We ran mBEEF on PdCu3 (R-3m, #166) and found that its mean atomic volume is 12.3 Å3/atom. Experiment gives PdCu3 (P4/mmm) a volume of 12.50 Å³/atom (diffraction).
When tin dibromide (SnBr2) (C2/m, #12) (-0.75% uniaxial strain along [100]) is calculated with LDA, the mean atomic volume is 29.2 Å3/atom.
We ran r²SCAN on ScCo2Al (Fm-3m) and found that its mean atomic volume is 13.0 Å3/atom.
We ran r²SCAN on TiNbCoSi2 (I-4m2) and found that its mean atomic volume is 15.3 Å3/atom.
We ran TPSS on Zr3IrRhNiAl3 (P-6, #174) and found that its mean atomic volume is 16.7 Å3/atom.
We ran HSE12s on Y6AsPSe4 (C2/m, #12) and found that its mean atomic volume is 23.7 Å3/atom.
When Ba2CuO3 (Immm, #71) is calculated with MS-B86bl, the mean atomic volume is 17.4 Å3/atom.
We ran GGA-PBEsol on KLiMgTe2 (I-4m2, #119) and found that its mean atomic volume is 30.1 Å3/atom.